Calculations on C7H7NO2S4 [#14] (at 2 GPa) with rVV10 (remark: doubtful) yield an effective mass of electrons of 3.42 m0. Calculations on yttrium(III) selenide [#164] (+2.25% shear strain between [1-100] and [0001]) with GW (G0W0 from PBEsol) yield a strong optical absorption onset E_onset at 10 μm⁻¹ of 2.877 eV, a reflectance R at λ = 589 nm of 26.81 %, a refractive index at 589 nm of 3.147, an imaginary part of the refractive index at 589 nm of 0.000, a refractive index at 193 nm of 2.171 and an imaginary part of the refractive index at 193 nm of 2.182. With r2SCAN, we obtain for K4Na2SbBi [#187] (-2.4% uniaxial strain along [1-100]) a volume per atom of 38 Å3/atom. With r2SCAN, we obtain for Sr2Cr2O5 [Pmmm] (spins ferromagnetic) (remark: doubtful: the run may have ended in a false, metastable or unconverged electronic or spin state) an a-axis lattice constant of 3.781 Å, a lattice constant b of 3.945 Å, a unit-cell parameter c of 7.673 Å, a crystal density of 5.212 g/cc and an average nearest-neighbour interatomic distance of 2.052 Å. Calculations on Ag4InGa5 [Cm] with SOGGA yield a ΔH_f of 0.0 eV/atom. With HSE06, we obtain for Ba2GaAgO4 [#123] a volume per atom of 16 Å3/atom. Calculations on Cu2AgInTiSe4 [P-42m] with HSE06 yield an a-axis lattice constant of 5.997 Å, a unit-cell parameter c of 6.511 Å, a crystal density of 5.060 g/cc and an average nearest-neighbour interatomic distance of 2.517 Å. With TASK, we obtain for fcc Ar [Fm-3m] (remark: doubtful) a reciprocal of the direction-averaged inverse hole effective mass of 4.125 m0. With GW (G0W0 from r²SCAN), we obtain for C8H9NO [P-1] a calculated band gap of 6.0 eV. With r2SCAN, we obtain for WHf2S4Se2 [#156] a calculated band gap of 0.0 eV. Calculations on HfFe5 [#216] (-2% biaxial strain in the (001) plane) with PBEsol yield a strain energy of 9.488 meV per atom and an average in-plane normal stress (+ tensile, − compressive) of -6.339 GPa. With PET-MAD-S 1.6 (machine-learned potential), we obtain for Ag9NTe3 [Pm-3m] a Hill shear modulus of 9.63 GPa, a polycrystalline Young's modulus (Hill) of 27.48 GPa, an elastic tensor component C11 of 69.20 GPa, an elastic tensor component C12 of 59.12 GPa, an elastic tensor component C44 of 14.84 GPa and a Poisson's ratio (Hill) of 0.427. With PBEsol, we obtain for CdSn4Se5 [#166] (on the lattice of MgSn4Se5) a calculated band gap of 0.0 eV. With r²SCAN+rVV10, we obtain for Ge2SiC [#166] (at 0.5 GPa) an a-axis lattice constant of 3.722 Å, a unit-cell parameter c of 35.48 Å, a crystal density of 4.339 g/cc, an average nearest-neighbour interatomic distance of 2.135 Å, a shortest center-to-vertex distance in the Ge coordination polyhedron of 1.937 Å and a distance from Ge to its farthest first-shell neighbor of 2.369 Å. Calculations on TiVMo2O6 [#146] (-1% uniaxial strain along [0001]) with r2SCAN yield a volume per atom of 10 Å3/atom. Calculations on krypton [#225] with r2SCAN yield an optical transition energy (median) of 13.58 eV. With r2SCAN, we obtain for Al3Cu4 [I4/mmm] an a-axis lattice constant of 3.100 Å, a unit-cell parameter c of 18.63 Å, a crystal density of 6.214 g/cc, an average nearest-neighbour interatomic distance of 2.518 Å, a shortest center-to-vertex distance in the Al coordination polyhedron of 2.498 Å and a distance from Al to its farthest first-shell neighbor of 3.100 Å. In experiments on Al3Cu4 (ζ), the density is 5.6 g/cm³. With MACE-MPA-0 (machine-learned potential), we obtain for MgZnPbSnTe4 [P2/m] a ΔH_f of -0.4 eV/atom. Calculations on C6H10ClNO2 [#2] with HSE06+D3 yield a crystal density of 1.467 g/cc, an average nearest-neighbour interatomic distance of 1.163 Å, an a-axis lattice constant of 5.919 Å, a lattice constant b of 6.211 Å, a unit-cell parameter c of 11.46 Å and an average distance from the Cl site to its first coordination shell of 1.803 Å. With HISS, we obtain for Ni3Ga [I4/mmm] (remark: doubtful: the average over energy may be far from the value at the Fermi level itself, and can even change the other way) a density of states within about 0.2 eV of the Fermi energy of 0.390 states/eV per atom. With MACE-MPA-0 (machine-learned potential), we obtain for Sr2PdAg [P21/m] a ΔH_f of -0.5 eV/atom. With rSCAN, we obtain for Sr2CN2Cl2 [#164] (remark: doubtful) a reciprocal of the direction-averaged inverse hole effective mass of 3.223 m0. Calculations on Mg2ZnHgSe4 [#8] (-1% uniaxial strain along [100]) with HSE06 yield a calculated E_g (direct) of 2.014 eV, a strain energy of 0.549 meV per atom and a longitudinal stress in uniaxial tension (+) or compression (−) of -0.659 GPa. With HSE06+D3, we obtain for C18H10Cl2Bi2 [#14] an average distance from the Bi site to its first coordination shell of 1.819 Å. With GW (G0W0 from PBEsol), we obtain for Ca2B2SiO7 [P-421m] (-2% uniaxial strain along [100]) a calculated band gap of 8.4 eV. Calculations on CaSn2S3 [#164] with LDA yield a Hill shear modulus of 35.71 GPa, a polycrystalline Young's modulus (Hill) of 90.83 GPa, an elastic tensor component C11 of 109.0 GPa, an elastic tensor component C12 of 35.59 GPa and an elastic tensor component C13 of 51.91 GPa. Calculations on Cu2CdSiS2Se2 [#5] (+2.25% shear strain between [100] and [010]) with r²SCAN+D4+SOC yield a calculated band gap of 1.1 eV. With HSE06, we obtain for molybdenum dioxide [#12] a net magnetization of 0.7 μB per atom. With rev-vdW-DF2, we obtain for silver(II) fluoride [#71] (+4.5% biaxial strain in the (010) plane) a volume per atom of 15 Å3/atom. In experiments on unstrained AgF2 (Pbca), the volume is 13.80 Å³/atom (diffraction). Calculations on Co2PdCu2 [C2/m] with PBEsol+DMFT yield a maximum long-time d-shell magnetic moment in the paramagnetic phase of 1.208 μB, a largest instantaneous d-shell magnetic moment of 1.724 μB and a mass enhancement factor of 3.193. With AK13, we obtain for ScSbGa2O6 [#146] a calculated E_g (direct) of 3.300 eV. Calculations on Na2FeC5N6H4O3 [Pnnm] (-3% biaxial strain in the (001) plane, other dimensions held) with DSH yield a calculated band gap of 6.0 eV. When unstrained Na2FeC5N6H4O3 (Pnnm) is measured, the optical gap is 2.5 eV (single crystal, along c, 100 K, polarized absorption).